MnPS3 in C2/m, -3% uniaxial strain along [100]
functional: rev-vdW-DF2
lattice constant a: 5.814 Å
lattice constant b: 10.51 Å
lattice constant c: 6.680 Å
density: 3.088 g/cm³
mean distance to the nearest neighbour: 2.138 Å
shortest distance from P to its first shell of neighbours: 2.029 Å
experiment: MnPS3 (C2/m): a = 6.077, b = 10.524, c = 6.796 Å (on the paper's own axes)

Cd4SeTe3 in R3m, (10-10) biaxial strain, ε = +3%
functional: PBEsol
lattice constant a: 4.457 Å
lattice constant c: 45.58 Å
density: 5.629 g/cm³
mean distance to the nearest neighbour: 2.763 Å
shortest distance from Cd to its first shell of neighbours: 2.673 Å
longest distance from Cd to its first shell of neighbours: 2.859 Å

cubic LaAlO3 in Pm-3m, +1.6% biaxial strain in the (001) plane
functional: PBEsol+D3(BJ)
volume: 10.8 Å³ per atom
experiment: unstrained LaAlO3 (Pm-3m): volume = 11.08 Å³/atom (diffraction)

Pb2TiSnO6 in Pmm2, (010) biaxial strain, ε = +1.5%
functional: TPSS
mean electron mass: 0.63 electron masses

Li3Au in Fm-3m
functional: PBE+D4
density of states within about 0.2 eV of the Fermi level: 0.312 states/eV per atom
mean Fermi velocity: 7.628 10⁵ m/s
shear modulus (Hill average): 12.08 GPa
Young's modulus (Hill average): 32.72 GPa
elastic constant C11: 40.34 GPa
elastic constant C12: 35.93 GPa

HfZr3O8 in Cmmm, at 4 GPa
functional: PBEsol
mean electron mass: 0.77 electron masses

Sc3V3Bi2 in Amm2, at a pressure of 2 GPa
functional: PET-OMat-S (machine-learned potential)
volume: 19.8 Å³ per atom

body-centered tetragonal zinc oxide
functional: BLYP
energy of formation: -1.50 eV per atom
experiment: ZnO (wurtzite, P63mc): formation enthalpy = -83.17 kcal/mol, or -1.803 eV/atom

Ag2CuAl in Pmm2
functional: PBEsol
volume: 14.9 Å³ per atom

Cd2AsCl in R3m, -2.4% biaxial strain in the (0001) plane
functional: CHGNet 0.3.0+D3(BJ) (machine-learned potential)
remark: doubtful: it relaxed to a cell whose proportions differ from the given one's by over 8%
energy relative to the unstrained cell: 6.828 meV/atom
mean in-plane stress, positive in tension: -1.661 GPa

NaCrZn3Si in C2/m
functional: PBE
volume: 17.9 Å³ per atom

MgCoTi4O8 in F-43m
functional: PBEsol
energy of formation: -2.68 eV per atom

Pb2Zn2SeSTe2 in P3m1
functional: PET-OMat-S (machine-learned potential)
energy of formation: -0.43 eV per atom

Nb2GeAs in P6_3/mmc
functional: r2SCAN
density of states within about 0.2 eV of the Fermi level: 0.525 states/eV per atom

Pt2Si in I4/mmm, +1.6% biaxial strain in the (110) plane
functional: PBE
strain normal to the (110) plane: -0.859 %

beta-Si3N4 in P63/m
functional: r2SCAN
mean electron mass: 0.50 electron masses
experiment: Si3N4 (amorphous): electron mass = 0.5 m_e (film, approximate value)

Fe2MnNi in P3m1
functional: MACE-MPA-0 (machine-learned potential)
energy of formation: 0.06 eV per atom

FeCoNi in P2/m, ε_[001] = -0.8%, uniaxial
functional: EAM (force field)
energy relative to the unstrained cell: 0.564 meV/atom
uniaxial stress, positive in tension: -2.111 GPa

SiSn in C2/c, -1% biaxial strain in the (001) plane
functional: r2SCAN
theoretical band gap: 0.51 eV

CuAu-ordered Ga2SbAs, strained +1.12% in shear between [110] and [001]
functional: PBE
lowest optical phonon at the zone centre (negative if imaginary): 59.88 cm⁻¹

Ni2AuSn in Fm-3m
functional: MACE-MPA-0 (machine-learned potential)
shear modulus (Hill average): 28.76 GPa
Young's modulus (Hill average): 81.33 GPa
elastic constant C11: 167.3 GPa
elastic constant C12: 152.3 GPa
elastic constant C44: 64.24 GPa
Poisson's ratio (Hill average): 0.414

ZnWO4 in P2/c, +1.5% uniaxial strain along [100], other dimensions held
functional: PBEsol
static permittivity: 19.1
experiment: unstrained ZnWO4 (P2/c): static permittivity = 16.6

WP2 (tungsten diphosphide) in I4/mmm
functional: LDA
energy of formation: -0.13 eV per atom

NbMoS4 in Pmma, at 2 GPa
functional: PBE+rVV10L
remark: doubtful
density of states within about 0.4 eV of the Fermi level: 0.449 states/eV per atom

TaVH in Cm, +1.5% biaxial strain in the (001) plane
functional: PBEsol
longest distance from H to its first shell of neighbours: 1.973 Å
strain normal to the (001) plane: -2.386 %

Nb2Cr2CN in P4mm, (001) biaxial strain, ε = -0.75%
functional: PET-OMAD-S (machine-learned potential)
volume: 11.0 Å³ per atom

zincblende lead selenide
functional: LDA
theoretical smallest direct gap: 0.929 eV
experiment: PbSe (rocksalt, Fm-3m): smallest direct gap = 0.29 eV (300 K, direct)

hexagonal zinc selenide, ε = +1.6% along [0001], all other strain components zero
functional: mBJ
theoretical smallest direct gap: 2.598 eV
experiment: unstrained ZnSe (wurtzite, P63mc): band gap = 2.8 eV (300 K, direct)

Cd5S3Se2 in R3m, (0001) biaxial strain, ε = +2%
functional: PET-MAD-S 1.6 (machine-learned potential)
energy relative to the unstrained cell: 5.954 meV/atom
mean in-plane stress, positive in tension: 1.762 GPa

SnGeTi2O8 in P3, at a pressure of 3 GPa
functional: r2SCAN
hole mass (harmonic mean over directions): 3.127 m_e

Ru5Ni3Ge4 in Pmm2
functional: vdW-DF
remark: doubtful: it includes the strain energy of another functional's geometry
energy of formation: 0.15 eV per atom

PtHgO2 in P2_1/c, ε = +2% along [010], all other strain components zero
functional: PBEsol
mean distance to the nearest neighbour: 2.038 Å
shortest distance from O to its first shell of neighbours: 2.001 Å
longest distance from O to its first shell of neighbours: 2.150 Å